Na3As-type sodium antimonide, +2% uniaxial strain along [1-100]
functional: r²SCAN
volume per atom: 29.4 Å³ per atom
expt.: unstrained Na3Sb (P63/mmc): volume 29.48 Å³/atom (diffraction)

lanthanum rhenium oxide (La₂ReO₅) (space group No. 87), -0.5% uniaxial strain along [110]
functional: PET-OMAD-S (machine-learned potential)
volume per atom: 15.1 Å³ per atom

SrRuO3 (space group I4/mcm), -1% biaxial strain in the (001) plane
functional: r²SCAN
volume per atom: 12.0 Å³ per atom
expt.: unstrained SrRuO3 (Pnma): volume 12.08 Å³/atom (diffraction)

hcp Re (space group P63/mmc), at 2.5 GPa
functional: PET-MAD-S 1.6 (machine-learned potential)
volume per atom: 14.6 Å³ per atom
expt.: Re (P63/mmc) at ambient pressure: volume 14.71 Å³/atom (diffraction)